When SSeZn2 (P3m1, no. 156) (-0.75% [11-20] uniaxial strain) is calculated with HSE06@PBE, the calculated Eg (direct) is 2.366 eV.
We ran rev-vdW-DF2 on Bi3GeSbTe7 (P3m1, no. 156) (1 GPa) and found that its electron effective mass m* is 0.11 m_e.
We ran PBEsol+U on CrLiO2 (C2/m, no. 12) and found that its calculated band gap Eg is 2.88 eV.
We ran rev-vdW-DF2 on MoSe8Sn2W (Imm2, no. 44) (+2.4% [001] uniaxial strain) and found that its volume is 23.2 Å³/atom.
We ran PBE on pyrite-type PtP2 (Pa-3) and found that its calculated band gap Eg is 1.02 eV.
We ran PBEsol+D3 on CdS (P63/mmc, no. 194) (ε_biax = +2% in the (11-20) plane) and found that its calculated Eg (direct) is 0.571 eV. In experiments on unstrained CdS (P63mc), the band gap is 2.58 eV (at 1.3 K).
We ran rSCAN on AlGaP2 (P-4m2, no. 115) and found that its volume is 20.5 Å³/atom.
When FeCo2Ni (P4/mmm) (+0.5% biaxial strain in the (100) plane) is calculated with PBEsol, the magnetic moment is 1.59 μ_B/atom.
We ran vdW-DF-C09 on HfO8Ti2W (Pm, no. 6) (ε_biax = -0.5% in the (001) plane) and found that its strain energy is 0.400 meV/atom and its mean biaxial stress (tension positive) is -1.187 GPa.
When Cd2MgMn3Te6 (P4/mmm, no. 123) is calculated with MACE-MPA-0 (machine-learned potential), the volume is 26.5 Å³/atom.
We ran SCAN on LiNa5Se6 (P-62m, no. 189) (1.5 GPa) (remark: doubtful: the k-mesh, or the interpolation on it, may be too coarse) and found that its density of states within about 0.4 eV of the Fermi energy is 0.198 states/eV per atom.
When Co3Ge2Ni (Pm, no. 6) (applied [100]–[010] shear of +4.5%) is calculated with PBEsol, the magnetic moment is 0.25 μ_B/atom.
We ran r2SCAN on Al6Co2Ni (P-3m1, no. 164) and found that its density of states within about 0.2 eV of the Fermi energy is 0.554 states/eV per atom.
We ran mBJ on α-CNa2O3 (remark: doubtful) and found that its hole effective mass (harmonic mean over directions) is 2.801 m_e.
When Ga2InO6Sc (Cm, no. 8) is calculated with SevenNet-0+D3(BJ) (machine-learned potential), the bulk elastic modulus is 118 GPa.
We ran PBE on Pb2SnTiO6 (I4mm) and found that its electron effective mass m* is 0.73 m_e.